Simulation summary

r2SCAN+U+rVV10 gives Fe4Ta2O9 (space group C2) a volume of 11 Å3/atom. r2SCAN+rVV10 gives GeSi2Te5 (space group P21/c) a volume of 34 Å3/atom. r2SCAN gives Pd3Zr (space group Pm-3m) a volume of 16 Å3/atom. When Pd3Zr (P63/mmc) is measured, the volume is 15.74 Å³/atom (diffraction). HSE06 predicts that AcLa2MnO3PSe (space group P4/nmm) has a volume of 20 Å3/atom. r2SCAN predicts that C5Ca2Co5Y3 (space group Pmmm) has a volume of 16 Å3/atom. r2SCAN+U predicts that BaNiO4Y (space group Pnma) has a volume of 13 Å3/atom. r2SCAN predicts that joegoldsteinite (Cr2MnS4) has a volume of 18 Å3/atom. In the lab, it shows a volume of 18.45 Å³/atom (diffraction). r2SCAN+U gives MnNa4O4 (space group P-1) a volume of 13 Å3/atom. r2SCAN predicts that NNi9 (space group C2/m) has a volume of 10 Å3/atom. r2SCAN gives Mn3Ti2Zr3 (space group R3m) a volume of 18 Å3/atom. r2SCAN predicts that Ba4Mn2TiSnO11 (space group P42/mmc) has a volume of 14 Å3/atom. r2SCAN gives GeO6Zr2 (space group Pbcn) a volume of 11 Å3/atom.